FrNa2NbSe4 (I-42m)
functional: r2SCAN+rVV10 shifted to the HSE06 gap
long-wavelength refractive index: 2.21
clamped-ion dielectric permittivity ε(∞): 4.88
refractive index at 589 nm: 2.42
optical anisotropy Δn in the long-wavelength limit: 0.004
double refraction for 589 nm light: 0.011
threshold energy for direct absorption of 1 per micrometer: 2.57 eV

ordered InBr0.2Cl0.8 (I4/m, no. 87)
functional: r2SCAN+rVV10 shifted to the HSE06 gap
long-wavelength refractive index: 2.36
clamped-ion dielectric permittivity ε(∞): 5.58
refractive index at 589 nm: 2.64
optical anisotropy Δn in the long-wavelength limit: 0.033
double refraction for 589 nm light: 0.106
threshold energy for direct absorption of 1 per micrometer: 1.77 eV

arsenic pentafluoride (AsF5) (P63/mmc, no. 194)
functional: r2SCAN+rVV10 shifted to the HSE06 gap
long-wavelength refractive index: 1.41
clamped-ion dielectric permittivity ε(∞): 2.00
refractive index at 589 nm: 1.42
optical anisotropy Δn in the long-wavelength limit: 0.008
double refraction for 589 nm light: 0.008
Abbe coefficient: 91

C11H12CuMoN2O9P2 (P-1)
functional: r2SCAN+rVV10 shifted to the HSE06 gap
long-wavelength refractive index: 1.83
clamped-ion dielectric permittivity ε(∞): 3.34
refractive index at 589 nm: 1.88
optical anisotropy Δn in the long-wavelength limit: 0.261
double refraction for 589 nm light: 0.293
Abbe coefficient: 23

Ag2AlGeS4 (I-4, no. 82)
functional: r2SCAN shifted to the HSE06 gap
long-wavelength refractive index: 3.04
clamped-ion dielectric permittivity ε(∞): 9.23
refractive index at 589 nm: 3.43
optical anisotropy Δn in the long-wavelength limit: 0.429
double refraction for 589 nm light: 0.227
threshold energy for direct absorption of 1 per micrometer: 0.85 eV

copper chromium disulfide (CuCrS2) (P3m1, no. 156)
functional: r2SCAN shifted to the HSE06 gap
long-wavelength refractive index: 3.31
clamped-ion dielectric permittivity ε(∞): 11.0
refractive index at 589 nm: 4.81
optical anisotropy Δn in the long-wavelength limit: 0.017
double refraction for 589 nm light: 0.506
threshold energy for direct absorption of 1 per micrometer: 1.91 eV

K(O2)F2 (C2/m, no. 12)
functional: r2SCAN+rVV10 shifted to the HSE06 gap
long-wavelength refractive index: 1.95
clamped-ion dielectric permittivity ε(∞): 3.82
refractive index at 589 nm: 2.60
optical anisotropy Δn in the long-wavelength limit: 1.235
double refraction for 589 nm light: 2.430
threshold energy for direct absorption of 1 per micrometer: 2.36 eV

Na3Ca2AuO6 (C2/m, no. 12)
functional: r2SCAN shifted to the HSE06 gap
long-wavelength refractive index: 2.06
clamped-ion dielectric permittivity ε(∞): 4.24
refractive index at 589 nm: 2.16
optical anisotropy Δn in the long-wavelength limit: 0.078
double refraction for 589 nm light: 0.098
Abbe coefficient: 13

Rb2PbZn2S4 (C2/m)
functional: r2SCAN+rVV10 shifted to the HSE06 gap
long-wavelength refractive index: 2.31
clamped-ion dielectric permittivity ε(∞): 5.34
refractive index at 589 nm: 2.45
optical anisotropy Δn in the long-wavelength limit: 0.102
double refraction for 589 nm light: 0.124
threshold energy for direct absorption of 1 per micrometer: 3.10 eV

Tl4PuS4 (C2/m)
functional: r2SCAN+rVV10 shifted to the HSE06 gap
long-wavelength refractive index: 2.96
clamped-ion dielectric permittivity ε(∞): 8.77
refractive index at 589 nm: 3.17
optical anisotropy Δn in the long-wavelength limit: 0.110
double refraction for 589 nm light: 0.187
threshold energy for direct absorption of 1 per micrometer: 1.44 eV

BaCaFe4O7 (Cc)
functional: r2SCAN+U shifted to the HSE06 gap
long-wavelength refractive index: 2.03
clamped-ion dielectric permittivity ε(∞): 4.11
refractive index at 589 nm: 2.14
optical anisotropy Δn in the long-wavelength limit: 0.012
double refraction for 589 nm light: 0.060
threshold energy for direct absorption of 1 per micrometer: 2.40 eV

C20H15NS (P21, no. 4)
functional: r2SCAN+rVV10 shifted to the HSE06 gap
long-wavelength refractive index: 1.92
clamped-ion dielectric permittivity ε(∞): 3.70
refractive index at 589 nm: 2.03
optical anisotropy Δn in the long-wavelength limit: 0.387
double refraction for 589 nm light: 0.497
Abbe coefficient: 9.9

NaCoS2 (P-3m1)
functional: r2SCAN shifted to the HSE06 gap
long-wavelength refractive index: 2.84
clamped-ion dielectric permittivity ε(∞): 8.09
refractive index at 589 nm: 3.27
optical anisotropy Δn in the long-wavelength limit: 0.496
double refraction for 589 nm light: 0.694
threshold energy for direct absorption of 1 per micrometer: 2.60 eV

Fr2PoCl6 (Fm-3m)
functional: r2SCAN+rVV10 shifted to the HSE06 gap
long-wavelength refractive index: 1.94
clamped-ion dielectric permittivity ε(∞): 3.76
refractive index at 589 nm: 2.00
Abbe coefficient: 19
threshold energy for direct absorption of 1 per micrometer: 4.30 eV
calculated absorption threshold measured from the band-gap energy: 0.21 eV

Sr3CuPtO6 (C2/c, no. 15)
functional: r2SCAN shifted to the HSE06 gap
long-wavelength refractive index: 2.04
clamped-ion dielectric permittivity ε(∞): 4.17
refractive index at 589 nm: 2.10
optical anisotropy Δn in the long-wavelength limit: 0.132
double refraction for 589 nm light: 0.164
Abbe coefficient: 23

hafnium tetrabromide (HfBr4) (P2/c, no. 13)
functional: r2SCAN+rVV10 shifted to the HSE06 gap
long-wavelength refractive index: 2.02
clamped-ion dielectric permittivity ε(∞): 4.09
refractive index at 589 nm: 2.09
optical anisotropy Δn in the long-wavelength limit: 0.081
double refraction for 589 nm light: 0.098
Abbe coefficient: 19

C13H22O4 (P-1)
functional: r2SCAN+rVV10 shifted to the HSE06 gap
long-wavelength refractive index: 1.57
clamped-ion dielectric permittivity ε(∞): 2.46
refractive index at 589 nm: 1.58
optical anisotropy Δn in the long-wavelength limit: 0.022
double refraction for 589 nm light: 0.023
Abbe coefficient: 75

YbClF (P4/nmm, no. 129)
functional: r2SCAN shifted to the HSE06 gap
long-wavelength refractive index: 1.86
clamped-ion dielectric permittivity ε(∞): 3.47
refractive index at 589 nm: 1.91
optical anisotropy Δn in the long-wavelength limit: 0.067
double refraction for 589 nm light: 0.083
Abbe coefficient: 23

Ga2TeSe4 (I4/m, no. 87)
functional: r2SCAN+rVV10 shifted to the HSE06 gap
long-wavelength refractive index: 3.05
clamped-ion dielectric permittivity ε(∞): 9.32
refractive index at 589 nm: 3.54
optical anisotropy Δn in the long-wavelength limit: 0.588
double refraction for 589 nm light: 0.983
threshold energy for direct absorption of 1 per micrometer: 2.53 eV

K4IO5 (I4, no. 79)
functional: r2SCAN shifted to the HSE06 gap
long-wavelength refractive index: 1.76
clamped-ion dielectric permittivity ε(∞): 3.10
refractive index at 589 nm: 1.69
optical anisotropy Δn in the long-wavelength limit: 0.166
double refraction for 589 nm light: 0.100
threshold energy for direct absorption of 1 per micrometer: 1.91 eV

lutetium trifluoride (LuF3) (Pm-3m, no. 221)
functional: r2SCAN shifted to the HSE06 gap
long-wavelength refractive index: 1.38
clamped-ion dielectric permittivity ε(∞): 1.90
refractive index at 589 nm: 1.38
Abbe coefficient: 110
threshold energy for direct absorption of 1 per micrometer: 9.09 eV
calculated absorption threshold measured from the band-gap energy: 0.12 eV
experimental value: LuF3 (Pnma): refractive index 1.525 (at 589 nm, only one index listed), electronic permittivity 2.367 (along b, 295 K, polarized infrared reflectance)

PuCl6 (R-3, no. 148)
functional: r2SCAN+rVV10 shifted to the HSE06 gap
long-wavelength refractive index: 2.26
clamped-ion dielectric permittivity ε(∞): 5.12
refractive index at 589 nm: 2.94
optical anisotropy Δn in the long-wavelength limit: 0.013
double refraction for 589 nm light: 0.059
threshold energy for direct absorption of 1 per micrometer: 1.79 eV

Li3Mg2US6 (C2/m, no. 12)
functional: r2SCAN shifted to the HSE06 gap
long-wavelength refractive index: 2.32
clamped-ion dielectric permittivity ε(∞): 5.38
refractive index at 589 nm: 2.44
optical anisotropy Δn in the long-wavelength limit: 0.063
double refraction for 589 nm light: 0.080
Abbe coefficient: 13

Na3LiTcO5 (P-1, no. 2)
functional: r2SCAN shifted to the HSE06 gap
long-wavelength refractive index: 2.16
clamped-ion dielectric permittivity ε(∞): 4.69
refractive index at 589 nm: 2.09
optical anisotropy Δn in the long-wavelength limit: 0.154
double refraction for 589 nm light: 1.589
threshold energy for direct absorption of 1 per micrometer: 1.89 eV